Simulation summary

r²SCAN run on orthorhombic LNO327 (Cmcm) finished: magnetic moment = 0.25 μB per atom
SevenNet-l3i5 (machine-learned potential) run on CsKSn2Cl6 (P4/mmm) finished: elastic constant C44 = 3.93 GPa
rev-vdW-DF2 run on PbSnSSe (Amm2), +1.6% uniaxial strain along [100] finished: hole mass (harmonic mean over directions) = 0.146 m_e, energy relative to the unstrained cell = 1.059 meV/atom, uniaxial stress, positive in tension = 0.836 GPa
GGA-PBE run on MgSiSb2 (Pna21) finished: hole mass (harmonic mean over directions) = 0.177 m_e
DFT-LDA run on tetragonal Na2TaNbO6 (P4/mmm), uniaxial strain ε = +2.4% along [110] finished: volume = 12.1 Å³ per atom
PET-OMat-S (machine-learned potential) run on rhombohedral scandium orthoaluminate (ScAlO3) (R-3), at 4.5 gigapascals finished: volume = 10.1 Å³ per atom; vs measured: ScAlO3 (Pnma) at ambient pressure: volume 9.30 Å³/atom (283 K, diffraction)
GFN1-xTB (tight binding) run on SiGe (P-3m1), +4.5% biaxial strain in the (0001) plane, other dimensions held finished: energy relative to the unstrained cell = 45.43 meV/atom, mean in-plane stress, positive in tension = 5.905 GPa
DFT-LDA run on trigonal MgZn3O4 (P3m1), uniaxial strain ε = -1% along [0001] finished: calculated smallest direct gap = 1.170 eV; vs measured: Mg0.25Zn0.75O (alloy, wurtzite, P63mc): band gap 3.8 eV (film, 300 K, optical absorption)